Simulation summary

Mn3Ti2N5 (space group I4/mmm); r²SCAN; volume per atom: 9.4 Å³/atom
KAg(CN)2 (space group P-31c); r²SCAN; volume per atom: 22.7 Å³/atom [experiment: volume = 23.02 Å³/atom (diffraction)]
RaRhCu (space group Imma); GGA-PBEsol; volume per atom: 20.1 Å³/atom
EuICl (space group Pmmn); r²SCAN+rVV10; volume per atom: 39.3 Å³/atom
Mg8Ni7RuRh8In8 (space group I-4m2); r²SCAN; volume per atom: 15.1 Å³/atom
TlBa22BiTh8S56 (space group Cm); r²SCAN+rVV10; volume per atom: 28.2 Å³/atom
W4Sb3As3Te2Se6 (space group P3); r²SCAN+rVV10; volume per atom: 26.1 Å³/atom
Ti4Os5Ge (space group R-3m); r²SCAN; volume per atom: 14.4 Å³/atom
BiAu3O6 (space group R3m); r²SCAN; volume per atom: 16.4 Å³/atom
Na2Zr6O6N3 (space group P-31m); r²SCAN; volume per atom: 13.0 Å³/atom
NiV2O6 (space group Pmc2_1); r²SCAN+U; volume per atom: 12.4 Å³/atom [experiment: NiV2O6 (P-1): volume = 10.88 Å³/atom (diffraction)]
KBa3BiZn2Ge3O14 (space group P2_1); r²SCAN; volume per atom: 16.8 Å³/atom
Ca2InThTe4 (space group I4/mmm); r²SCAN+rVV10; volume per atom: 32.6 Å³/atom
HgCdP8 (space group P-1); r²SCANh; volume per atom: 21.0 Å³/atom
CsK3LaBi3S8 (space group R-3m); r²SCAN; volume per atom: 29.0 Å³/atom
NaTi4Ta14Re16Bi4 (space group P4/mmm); r²SCAN; volume per atom: 18.1 Å³/atom